DFT (r2SCAN) gives Be2Si2NAs3 (C2) an a-axis lattice constant of 11.02 angstrom, a b lattice parameter of 5.055 angstrom, a c-axis lattice parameter of 5.024 angstrom, a D_calc of 4.157 g/cm³, an average nearest-neighbor distance ⟨d_NN⟩ of 1.982 angstrom and a mean interatomic distance between nitrogen and its 4 nearest neighbouring atoms of 1.806 angstrom.
hybrid DFT (HSE06) gives a slab cut parallel to the (001) plane of IrPt (about 8 Å thick) a calculated band gap of 0.00 eV.
HISS predicts that Ga3Al19In2Sb24 (P31m) (close pair) has a calculated maximum bandgap in the neighbourhood of the Fermi energy of 1.291 eV and a calculated highest occupied to lowest unoccupied eigenvalue gap of 1.291 eV.
In experiments on undoped AgC4NH3I (P-1), the optical gap is 2.92 eV (powder, diffuse reflectance). DSH predicts that Ga substituting for C (site 3 of 4) in AgC4NH3I (P-1) (1 in 16) (remark: doubtful) has a calculated maximum bandgap in the neighbourhood of the Fermi energy of 2.612 eV.
DFT (LDA) gives the (001) surface plane of Ni2SnAs (Pmmn) (13.0 Å film) (remark: doubtful: it includes the strain energy of another functional's geometry) a surface energy γ of 1.26 J/m^2.
HSE06+D3(BJ) predicts that a 2D form of BiIn3Sb2Te9 (Cm) (2 layers) (remark: doubtful) has an E_vac − E_CBM of 4.91 eV.
hybrid DFT (HSE06) gives a neutral Sr-site vacancy in Sr4TaTi3O12 (Im-3m) (40-atom cell, from the pure elements) (remark: doubtful: it includes the strain energy of another functional's geometry) an energy of formation of 2.90 eV.
PET-OMAD-S (machine-learned potential) gives PtAuAg10 (Cm) a ΔH_f of 0.00 eV/atom.
HSE12s gives the (100) surface of Hf2RuSi2 (P4/mbm) (18.8 Å film) (remark: doubtful: it includes the strain energy of another functional's geometry) a surface energy γ of 2.58 J/m^2.
DFT (PBEsol) gives the (11-20) surface plane of CoAg2Cu (R3m) (5.4 Å film) a surface energy γ of 1.35 J/m^2.
DFT (r2SCAN) gives Os-site Co (site 1 of 2) in osmium disilicide (OsSi2) (Cmce) (1 in 16) an a-axis lattice constant of 10.18 angstrom, a b lattice parameter of 8.086 angstrom, a c-axis lattice parameter of 8.202 angstrom, an average nearest-neighbor distance at the 8-coordinate dopant site of 2.401 angstrom and a volume change per atom of -0.445 %.
r2SCAN+SOC gives La3In2Ga2 (C2/m) a ΔH_f of -0.69 eV/atom.
In the lab, MoI3 (Pmmn) shows a = 12.318, b = 6.409, c = 7.118 Å (orthorhombic, dimerized chains, single crystal, 295 K, single-crystal x-ray diffraction, on the paper's own axes). r2SCAN+rVV10 gives molybdenum triiodide (MoI3) (Pmmn) an a-axis lattice constant of 6.519 angstrom, a b lattice parameter of 12.37 angstrom and a c-axis lattice parameter of 7.132 angstrom.
rVV10 predicts that SiBiTe3 (P-31m) has a hole effective mass m_h* harmonically averaged over directions of 0.274 m_e, a G_VRH of 12.19 GPa, a Young's modulus (Voigt–Reuss–Hill average) of 31.44 GPa, a single-crystal elastic constant C11 of 57.18 GPa and a single-crystal elastic constant C12 of 20.19 GPa.
hybrid DFT (HSE06) gives the (110) surface of PtNi2CuAl4 (P4mm) (10.3 Å film) a density of electronic states g(E) within roughly 0.2 eV on either side of the Fermi level of 0.279 states/eV per atom.
DFT (PBEsol) predicts that Mn-site Cu in FrMnF3 (Pm-3m) (1 in 6) has a total magnetization of the cell of 4 μ_B and a largest local spin magnetic moment μ_spin of 4.341 μ_B.
GAM predicts that Ga substituting for Mg (site 2 of 2) in beta-MgMoO4 (C2/m) (25% Ga) has a total magnetization of the cell of 1 μ_B and a largest local spin magnetic moment μ_spin of 0.265 μ_B.
HLE16 predicts that a neutral B-site vacancy (next to 4 P) in Al3B3P4As2 (P3m1) (48-atom cell) (remark: doubtful: the moment doesn't fit the electron count, so bands are partly filled on this k-mesh) has a total magnetization of the cell of 1.447 μ_B and a largest local spin magnetic moment μ_spin of 0.217 μ_B.
SOGGA gives Ti4Ag3AuZn8 (I4/mmm) (remark: doubtful: it includes the strain energy of another functional's geometry) a ΔH_f of -0.10 eV/atom.
r2SCAN+D3(BJ)+SOC predicts that P substituting for Se (next to 6 Bi) in Bi5SbSe2Te7 (P1) (1 in 4) (remark: doubtful: it includes the strain energy of another functional's geometry) has an energy of substitution of 1.77 eV.
DFT (r2SCAN) predicts that K2PbSeTe (P21/m) has a V/N of 41.3 Å³ per atom.
HISS gives the (11-20) surface of MgRh3In2 (P-3m1) (8.9 Å film) a calculated band gap of 0.00 eV.
PET-OMat-S (machine-learned potential) gives Au-site Cd in AuZnGe (F-43m) (1 in 8) an energy of substitution of 1.07 eV.
vdW-DF2 gives In-site Mg (site 2 of 3) in In3PAs2 (P21) (1 in 12) (remark: doubtful: it includes the strain energy of another functional's geometry) an energy of substitution of -0.68 eV.